Simulation summary

Cd2ZrSiO6 (Fm-3m) / GGA-PBEsol / V/N 11.1 Å3/atom
InGaAlN3 (P3m1) / PBEsol+D3 / V/N 12.4 Å3/atom
Ti2TaVSi4 (Pmmm), under uniaxial strain of +2.4% in the [100] direction / PET-OMat-S (machine-learned potential) / V/N 14.7 Å3/atom
CdZnSe2 (R3m), (0001) biaxial strain, ε = +2% / PET-OMAD-S+D3(BJ) (machine-learned potential) / V/N 25.0 Å3/atom
Zn3Si2GeN6 (P31m), under uniaxial strain of +1.6% in the [11-20] direction / PET-OMat-S (machine-learned potential) / V/N 11.3 Å3/atom
beta-cobalt / GGA-PBE / V/N 10.9 Å3/atom; vs expt.: volume = 11.13 Å³/atom (diffraction)
tetragonal CsAuCl3 perovskite (I4/mmm) / r²SCAN / V/N 30.6 Å3/atom; vs expt.: volume = 30.49 Å³/atom (diffraction)
SnGe3C4 (Pm) / GGA-PBE / V/N 13.7 Å3/atom
AlSb (Pmmn) / r²SCAN / V/N 23.5 Å3/atom; vs expt.: AlSb (F-43m): volume = 28.86 Å³/atom (diffraction)
Ga5InN6 (P3m1), (0001) biaxial strain, ε = -1% / PET-MAD-S 1.6 (machine-learned potential) / V/N 11.9 Å3/atom
BaMnSb2 (I4/mmm), pressurized to 4 GPa / PET-OMat-S (machine-learned potential) / V/N 27.5 Å3/atom; vs expt.: BaMnSb2 (I4/mmm) at ambient pressure: volume = 31.22 Å³/atom (diffraction)
AlGaPAs (Pmc21), pressurized to 1.5 GPa / GGA-PBEsol / V/N 21.1 Å3/atom